## ThCo$_2$Ni$_3$ intermetallic (Cmmm)
r²SCAN results
atomic volume: 13.9 Å3/atom

## LiCoBO$_3$ (P$\bar{1}$)
r2SCAN+U results
calculated min. direct gap: 3.61 eV

## Br₂F₄LiOs (I4/m)
r²SCAN results
calculated density: 4.53 g/cm³
cohesion energy: 3.75 eV atom⁻¹

## zircon-type TmCrO$_4$
r2SCANh results
remark: 4f levels left out
electronic band gap (r2SCANh hybrid meta-GGA): 1.26 eV
E$_g$,dir − E$_g$ (r2SCANh): 0.33 eV

## chromium vanadium fluoride (CrVF$_5$) (C2/c)
GGA-PBE results
formation enthalpy: -2.58 eV atom⁻¹

## rubidium ferrite (P2$_1$2$_1$2$_1$)
r2SCAN+U results
site magnetic moment (max.): 3.67 μB
magnetic polarization J: 0.00 T
energy advantage of parallel spin alignment over the best alternative arrangement: -327 meV per magnetic atom
measured: RbFeO2 (Pbca): ordered moment = 3.925 μB (for Fe, neutron powder diffraction)

## CaNi$_5$GeSi$_2$ (Cmcm)
r²SCAN results
magnetic moment: 0.00 Bohr magnetons per atom

## delafossite copper aluminum oxide (R$\bar{3}$m)
GGA-PBE results
modulus of rigidity (G): 80 GPa
elastic modulus: 207 GPa